Computed values

Calculations on tetragonal Ba2HfTe4 (space group I4/mmm, no. 139) (biaxial ε∥ = +1.6%, (001) plane) with PET-OMat-S (machine-learned potential) yield a mean atomic volume of 39.8 Å^3/atom.

With rigid-ion Morse (force field), we obtain for orthorhombic BaSrZr2O6 (space group Imm2, no. 44) (biaxial ε∥ = -2%, (010) plane) a mean atomic volume of 14.1 Å^3/atom.

With DFT (PBEsol), we obtain for GeSc2Te4 (space group Fmmm) a mean atomic volume of 27.6 Å^3/atom.

With PET-OMAD-S (machine-learned potential), we obtain for tetragonal Li6SiWTe8 (space group P-42m, no. 111) a mean atomic volume of 35.0 Å^3/atom.

Calculations on sellaite (magnesium fluoride) (biaxial ε∥ = -0.8%, (001) plane) with CHGNet 0.3.0 (machine-learned potential) yield a mean atomic volume of 11.2 Å^3/atom. When unstrained MgF2 (P42/mnm) is measured, the volume is 10.73 Å³/atom (diffraction).

With revTPSS, we obtain for Ni2In-type magnesium stannide a mean atomic volume of 22.7 Å^3/atom. When Mg2Sn (Fm-3m) is measured, the volume is 25.80 Å³/atom (diffraction).

With SevenNet-l3i5 (machine-learned potential), we obtain for monoclinic HZO (space group Pc, no. 7) (biaxial ε∥ = +1%, (100) plane) a mean atomic volume of 11.7 Å^3/atom.

Calculations on monoclinic Hg3Zn5S8 (space group Pm, no. 6) ([010] axis strained uniaxially by +2%) with DFT-LDA yield a mean atomic volume of 20.9 Å^3/atom.

With rigid-ion Morse (force field), we obtain for MgZn4O5 (space group I-4m2) a mean atomic volume of 11.7 Å^3/atom.

With DFT (PBEsol), we obtain for MgAl2O4 spinel (space group Fd-3m) (at 10 GPa) a mean atomic volume of 9.1 Å^3/atom. When MgAl2O4 (Fd-3m) at ambient pressure is measured, the volume is 9.45 Å³/atom (diffraction).

With DFT (PBEsol), we obtain for K2SeBr6 (space group Fm-3m) a mean atomic volume of 30.8 Å^3/atom. Measurements on it find a volume of 30.91 Å³/atom (diffraction).

With DFT (PBE), we obtain for orthorhombic KLaZr2O6 (space group Amm2, no. 38) a mean atomic volume of 14.5 Å^3/atom.

With DFT (PBEsol), we obtain for AuAg2Cu2In7 (space group P2) a mean atomic volume of 19.9 Å^3/atom.

With DFT (PBEsol), we obtain for PtNiAl3 (space group P3m1) a mean atomic volume of 14.7 Å^3/atom.

With PET-OMat-S (machine-learned potential), we obtain for tetragonal Mg2CuTi (space group P4/mmm, no. 123) (under 16 GPa pressure) a mean atomic volume of 14.7 Å^3/atom.

With r2SCAN meta-GGA, we obtain for La4Y2O9 (space group C2/m) (-0.75% biaxial strain in the (100) plane) a mean atomic volume of 15.3 Å^3/atom.

Calculations on CaMgCuS3 (space group P-6) (+1% uniaxial strain along [0001]) with MACE-MPA-0 (machine-learned potential) yield a mean atomic volume of 21.2 Å^3/atom.

Calculations on trigonal In2NAs (space group P3m1, no. 156) (biaxial ε∥ = +0.5%, (0001) plane) with DFT (PBEsol) yield a mean atomic volume of 21.4 Å^3/atom.

Calculations on rhombohedral Ta5Al2C3 (space group R-3m, no. 166) with SevenNet-l3i5 (machine-learned potential) yield a mean atomic volume of 13.9 Å^3/atom.

With DFT-LDA, we obtain for gray selenium ([11-20] axis strained uniaxially by -0.75%) (remark: doubtful: it relaxed to a cell whose proportions differ from the given one's by over 8%) a mean atomic volume of 23.5 Å^3/atom. When unstrained Se (P3121) is measured, the volume is 27.26 Å³/atom (diffraction).

With r2SCAN meta-GGA, we obtain for 3C-gallium phosphide a mean atomic volume of 20.2 Å^3/atom. Experimentally, GaP (F-43m) has a volume of 20.24 Å³/atom (diffraction).

Calculations on tetragonal magnesium titanate (space group P4mm, no. 99) (under 2.5 GPa pressure) with r2SCAN meta-GGA yield a mean atomic volume of 12.0 Å^3/atom. As measured, MgTiO3 (R-3) at ambient pressure has a volume of 10.25 Å³/atom (diffraction).

With GFN1-xTB (tight binding), we obtain for 4H-germanium (space group P6_3/mmc, no. 194) (biaxial ε∥ = +3%, (10-10) plane) a mean atomic volume of 25.3 Å^3/atom. In experiments on unstrained Ge (Fd-3m), the volume is 22.63 Å³/atom (diffraction).

Calculations on orthorhombic cesium lead bromide with DFT (PBE) yield a mean atomic volume of 42.0 Å^3/atom. As measured, it has a volume of 39.66 Å³/atom (293 K, diffraction).